Calculated properties

* Co2FeAl in Fm-3m: r2SCAN highest magnetic moment on any atom 2.93 μB, volume magnetization μ0M 1.29 T, absolute value of the spin polarization at EF 64 %; vs experimental value: saturation magnetisation 1.23 T (bulk); CoFe0.5Al0.5 (Pm-3m): ordered moment 2.68 μB (film, 10 nm, for Fe, 300 K, XMCD sum rules)
* Fe5Ni7 in P4/mmm: r2SCAN highest magnetic moment on any atom 3.14 μB, volume magnetization μ0M 1.70 T, absolute value of the spin polarization at EF 49 %, energetic preference for ferromagnetism over the lowest-lying alternative ordering 45 meV per magnetic atom